DFT results

ordered GaSe₀.₅S₀.₅ [R3m]
functional: r2SCAN+D4
heat of formation: -0.72 eV atom⁻¹

Fe₂LuCP [Cmcm]
functional: r2SCAN
maximum on-site magnetic moment: 1.21 μB
magnetization: 0.00 T
magnitude of the spin polarization at the Fermi level: 0.0 %
energetic preference for ferromagnetism over the lowest-lying alternative ordering: -11.8 meV per magnetic atom

CdAuMg [P6̄2m]
functional: r2SCAN
G: 24 GPa
elastic modulus: 65 GPa

cubic CrKRb₂F₆
functional: r2SCAN
mass per unit volume: 3.66 g/cm3
decomposition energy (negative if stable): -21 meV atom⁻¹
atomization energy per atom: 4.26 eV atom⁻¹

InMgSc [P6₃/mmc]
functional: PBEsol
magnetization M: 0.00 Bohr magnetons per atom

PdMgEu [Pnma]
functional: r2SCAN
volume per atom: 23.4 A^3/atom
experimental value: volume 23.96 Å³/atom (diffraction)

VFe₂NaS₄ [Cm]
functional: r2SCAN+rVV10
volume per atom: 21.5 A^3/atom

Ba2InTaO6 [Fm-3m]
functional: r2SCAN
volume per atom: 14.3 A^3/atom

CaYMn2O6 [P21/m]
functional: r2SCAN+U
heat of formation: -2.81 eV atom⁻¹

B2 AlFe
functional: PBE
maximum on-site magnetic moment: 0.73 μB
magnetization: 0.34 T
magnitude of the spin polarization at the Fermi level: 76 %
energetic preference for ferromagnetism over the lowest-lying alternative ordering: 2 meV per magnetic atom
experimental value: ordered moment 0 μB (for Fe)

rock-salt ScN
functional: HSE06
volume per atom: 11.3 A^3/atom
experimental value: volume 10.94 Å³/atom (diffraction)

NiKCs₂F₆ [Fm3̄m]
functional: r2SCAN
volume per atom: 17.7 A^3/atom

BeLi₂OF₂ [Cmc2₁]
functional: PBE0
magnetization M: 0.00 Bohr magnetons per atom

Fe₂Co₂Cs₄O₉ [P3̄]
functional: r2SCAN+rVV10
volume per atom: 20.6 A^3/atom

RbAu3S2 [P-3m1]
functional: DD-r2SCANH with spin-orbit coupling
excess of the smallest direct bandgap over the fundamental bandgap at the DD-r2SCANH level: 0.22 eV

CdLa₂Sb₄ [P4̄m2]
functional: r2SCAN
heat of formation: -0.93 eV atom⁻¹